Formula	Symmetry	Case	measured	Functional	Remark	Result
LuOCl	P4/nmm	-	LuOCl (phase not stated): formation enthalpy -990 kJ/mol (298 K)	SevenNet-0 (machine-learned potential)	-	formation energy from the elements -3.13 eV per atom
Ni2CuSn	Amm2	at 1.5 GPa	-	DFT (PBE)	-	largest Cu–ligand distance in the first coordination shell 2.861 Å; volume strain εV -0.997 %
Zr2S3Se	-	sheet	-	DFT (PBEsol)	-	effective mass of electrons 0.42 m_e
MgPb2TeO6	Fm-3m	biaxially strained by +1.5% in the (001) plane	-	DFT (r2SCAN)	doubtful	direction-averaged hole mass mh (harmonic mean) 0.661 m_e
Pt3In	Pm-3m	on the lattice of Cd3In	-	SevenNet-0 (machine-learned potential)	-	elastic stiffness constant C11 11.71 GPa; elastic stiffness constant C12 -0.34 GPa; elastic stiffness constant C44 -15.05 GPa
TaCrN2 (tantalum chromium nitride)	Imm2	-	-	MACE-MPA-0 (machine-learned potential)	without LO-TO splitting	highest-frequency Γ mode without LO–TO splitting 493 cm^-1
CuBr	-	sheet, on the lattice of CuI	-	rSCAN	-	effective mass of electrons 0.42 m_e
NbWS2Se2	P3m1	biaxially strained by -2.4% in the (0001) plane	-	PBE+D3(BJ)	-	perpendicular strain ε⊥ along the (0001) normal 0.719 %
PbIrPAs	P3m1	biaxially strained by -2% in the (0001) plane	-	PET-OMat-S (machine-learned potential)	-	energy difference ΔE with respect to the unstrained lattice 2.941 meV atom⁻¹; half-trace of the in-plane stress tensor (compression negative) -0.917 GPa
orthorhombic MgSiN2	-	-	-	DFT-LDA	-	formation energy from the elements -1.53 eV per atom
ZrPtSe4 (zirconium platinum selenide)	C2/m	-	-	rev-vdW-DF2	-	formation energy from the elements -0.77 eV per atom
Ta5Nb5Ge6 (tantalum niobium germanide)	Cm	sheared by +2.4% between the [010] and [100] axes	-	DFT (PBE)	-	calculated band gap 0.00 eV
rock-salt SrTe	-	-	-	MACE-MPA-0 (machine-learned potential)	without LO-TO splitting	highest-frequency Γ mode without LO–TO splitting 110 cm^-1
Hf2W3N5 (hafnium tungsten nitride)	R-3m	using the Hf2Nb3N5 cell parameters	-	DFT (PBE)	doubtful	DOS near EF (about ±0.2 eV) 0.456 states/eV per atom
PdNi7 intermetallic	Pmmm	+1.5% biaxial strain in (001), no Poisson relaxation	-	DFT (PBE)	-	net magnetization 0.60 μ_B/atom
TiMoC2	P4/mmm	-	-	DFT-LDA	-	DOS near EF (about ±0.2 eV) 0.406 states/eV per atom; mean carrier speed at the Fermi energy 6.282 10⁵ m/s
beta-CoAl	-	-	-	rSCAN	-	DOS near EF (about ±0.2 eV) 0.348 states/eV per atom; mean carrier speed at the Fermi energy 3.001 10⁵ m/s; direction-averaged ωp 3.882 eV; ρ0λ averaged over transport directions 19.02 10⁻¹⁶ Ω m²
β-HgS	F-43m	-	density 7.73 g/cm³ (cubic, black, 293 K), a = 5.85 Å (cF8)	DFT (r2SCAN)	-	ρ_calc 7.333 g/cc; lattice constant a 5.951 Å; average of the 4 shortest interatomic distances from the Hg site 2.577 Å
Ta2Nb2CN3	I4/mmm	-	-	DFT (PBEsol)	-	formation energy from the elements -1.04 eV per atom
HfSi3O8	C2/m	-	-	DFT-LDA	-	calculated Eg^dir 3.301 eV
PdAuAg2	Pmm2	-	-	DFT (PBEsol)	-	lattice constant a 2.833 Å; b 4.681 Å; c-axis length 4.860 Å; ρ_calc 13.38 g/cc; avg. NN distance rNN 2.799 Å; minimum first-shell distance around Au 2.809 Å
VZrTiN3	P3m1	-	-	PET-OMat-S (machine-learned potential)	-	modulus of rigidity (Hill average) 126.5 GPa; Young's modulus (Voigt–Reuss–Hill average) 323.8 GPa; elastic stiffness constant C11 383.3 GPa; elastic stiffness constant C12 137.7 GPa; elastic stiffness constant C13 194.7 GPa; elastic stiffness constant C33 388.6 GPa
Sb2Te3	C2/m	-	Sb2Te3 (R-3m): volume 31.24 Å³/atom (diffraction)	PET-OMat-S+D3(BJ) (machine-learned potential)	-	V/N 31.1 Å³/atom
Ti3C2Ge	P63/mmc	-	band gap 0 eV (MAX phase, a metal, no gap)	AM05	-	calculated band gap 0.00 eV